Calculated properties

Crystal	Space group	observed	Method	Remark	Formation energy per atom [eV/atom]
BaCdAsF	P4/nmm	-	PBEsol	-	-1.9
ordered PdSn0.5Ge0.5	Pmn2_1	-	PBEsol	doubtful: it includes the strain energy of another functional's geometry	-0.5
Pt4Se4Te3S	P3m1	-	vdW-DF2	doubtful: it includes the strain energy of another functional's geometry	-0.1
WO2	P21/c	formation enthalpy = -589.6 kJ/mol (298 K, Kubaschewski thermochemical tables)	r2SCAN	doubtful: it includes the strain energy of another functional's geometry	-1.8